Simulation summary

At the N12-SX level, RbLi2BrCl2 (Immm) (+1.6% uniaxial strain along [010]) shows a theoretical band gap of 6.1 eV. At the r2SCAN-L level, CeNi2P2 (No. 139) ((100) in-plane biaxial strain of +1.6%, no out-of-plane cell relaxation) shows a theoretical band gap of 0.0 eV. According to MS-PBEl, MgTa2Pt4Zn (R-3m) (on the lattice of MgHf2Pt4Zn) has a theoretical band gap of 0.0 eV. At the DD-r2SCANH level, Al5InP2As4 (No. 156) (-1% strain applied along the [1-100] axis) shows a theoretical band gap of 1.5 eV. According to AM05, Pb2MgMoO6 (No. 12) has a theoretical band gap of 1.4 eV. According to GLLB-SC, CSe2 (No. 136) (P = 3 GPa) has a theoretical band gap of 2.1 eV. According to HSE12, Ga3AlN3P (No. 46) has a theoretical band gap of 0.5 eV. At the evGW0@PBEsol level, dry ice (CO2) (P = 6 GPa) shows a theoretical band gap of 11.1 eV. At the DD-RSH-CAM level, C8H24Ga2N2 (No. 14) shows a theoretical band gap of 8.5 eV. Measurements on unstrained PdS2 (Pbca) find a band gap of 0.7 eV. At the TM level, PdS2 (Pnnm) (+3.6% biaxial strain in the (100) plane, other dimensions held) shows a theoretical band gap of 0.0 eV. At the DFT-PBEsol level, Fe2PtPd4Ni5 (Pm) (+0.75% biaxial strain in the (001) plane) shows a theoretical band gap of 0.0 eV. At the DFT (LDA) level, RbLi3S2 (No. 12) (+0.75% biaxial strain parallel to (100)) shows a theoretical band gap of 3.2 eV.